Computed values

Crystal & Symmetry & System & Functional & Mean atomic volume [A^3/atom] & experimental value \\
\hline
GaAs5Se6Te3 & P3m1 & - & r2SCAN+D3(BJ) & 24.3 & - \\
MgZnO2 & C2/m & -1.5% biaxial strain in the (001) plane & DFT-PBEsol & 9.4 & - \\
WCo$_4$ & I4/m, No. 87 & - & DFT-PBEsol & 11.1 & - \\
C$_4$H$_9$N$_5$ & C2/c, No. 15 & -1% biaxial strain in the (001) plane & rVV10 & 8.4 & unstrained C4H9N5 (C2/c): volume = 8.69 Å³/atom (150 K, diffraction) \\
Ru$_2$CoAgAl$_6$ & Amm2, No. 38 & - & DFT-HSE06 & 13.7 & - \\
KTlI2 & R-3m & - & SOGGA11-X & 45.9 & - \\
barium zinc tungstate & R$\bar{3}$m, No. 166 & - & DFT-PBEsol & 13.7 & Ba2ZnWO6 (Fm-3m): volume = 13.37 Å³/atom (diffraction) \\
indium niobate & P2$_1$2$_1$2, No. 18 & - & DFT-HSE06 & 12.1 & InNbO4 (P2/c): volume = 11.96 Å³/atom (diffraction) \\
TiSe$_5$ & Cmcm, No. 63 & +1.2% biaxial strain in the (010) plane & PET-MAD-S 1.6+D3(BJ) (machine-learned potential) & 24.7 & - \\
MgZn7O8 & Cm & - & DFT-r2SCAN & 11.9 & - \\
ordered Sn$_{0.25}$Ge$_{0.75}$Se & Pmmm, No. 47 & - & DFT-r2SCAN & 23.5 & - \\
MnAl12 & Im-3 & - & DFT-PBEsol & 15.8 & - \\
V$_2$Ti$_3$Si$_4$ & P2$_1$/c, No. 14 & - & DFT-r2SCAN & 14.4 & - \\
HP1-silicon disulfide & P2$_1$/c, No. 14 & -2.4% uniaxial strain along [001] & HSE06+D3 & 23.7 & unstrained SiS2 (I-42d): volume = 21.34 Å³/atom (diffraction) \\
BaHfSe$_3$ & P6$_3$/mmc, No. 194 & - & DFT-PBEsol & 27.1 & - \\
Ir1 O6 Sr2 Zr1 & C2/m, monoclinic & external pressure of 2 GPa & SevenNet-l3i5 (machine-learned potential) & 13.3 & - \\
YNi4Cd & F-43m & +0.5% biaxial strain in the (001) plane & DFT-PBEsol & 13.9 & - \\
Si$_2$GeC$_3$ & Cm, No. 8 & -0.8% biaxial strain in the (100) plane & DFT-PBEsol & 10.8 & - \\
Zn$_4$O$_3$S & I$\bar{4}$2m, No. 121 & +0.8% uniaxial strain along [110] & DFT-HSE06 & 13.7 & - \\
Pb4CdSe2Te3 & I4mm & - & DFT-PBEsol & 30.2 & - \\
Ti$_8$Ir & I4/mmm, No. 139 & at 12 GPa & SOGGA11 & 15.9 & - \\
Ag2HfS2Se & C2/m & +1% uniaxial strain along [010] & DFT-HSE06 & 23.2 & - \\
face-centered cubic ruthenium & - & -1% biaxial strain in the (111) plane & GFN1-xTB (tight binding) & 13.8 & unstrained Ru (P63/mmc): volume = 13.55 Å³/atom (diffraction) \\
MnCo2InN & P4/mmm & +1.6% uniaxial strain along [001] & MACE-MPA-0 (machine-learned potential) & 11.8 & - \\
FePt$_2$Ni & I4/mmm, No. 139 & - & DFT-PBEsol & 13.1 & - \\
C$_8$H$_6$Se$_2$ & P2$_1$/c, No. 14 & - & r2SCAN+D3(BJ) & 12.0 & - \\
orthorhombic SrCuO$_2$ & - & at 20 GPa & DFT-r2SCAN & 12.2 & - \\
BiCrF6 & R-3 & - & SevenNet-l3i5 (machine-learned potential) & 16.5 & - \\
Hf$_2$MnIn & P4/mmm, No. 123 & - & DFT-PBEsol & 18.2 & - \\
Sr2SiO4 & I4/mmm & - & BEEF-vdW & 12.5 & - \\
CoFeBi$_2$O$_8$ & Cmmm, No. 65 & +0.75% biaxial strain in the (100) plane & DFT-r2SCAN & 11.8 & - \\
elpasolite cesium silver bismuth chloride & - & - & vdW-DF-C09 & 30.8 & volume = 31.43 Å³/atom (293 K, diffraction) \\